Ba2Hg (I4/mmm): calculated and measured properties

Lattice constant c
- measured: 15.19 Å (diffraction)
- calculated, r²SCAN: 15.38 Å

Lattice constant a
- measured: 4.2 Å (Ba2Cd type)
- calculated, r²SCAN: 4.22 Å

Volume
- measured: 44.66 Å³/atom (diffraction)
- calculated, HISS: 46.73 Å³/atom
- calculated, vdW-DF3-opt2: 43.16 Å³/atom
- calculated, optB86b-vdW: 43.08 Å³/atom
- calculated, MACE-MPA-0 (machine-learned potential): 46.1 Å³/atom
- calculated, r²SCAN: 45.72 Å³/atom
- calculated, rev-vdW-DF2: 45 Å³/atom
- calculated, HSE06: 46.56 Å³/atom
- calculated, r²SCAN+rVV10: 44.25 Å³/atom
- calculated, PBEsol: 42.46 Å³/atom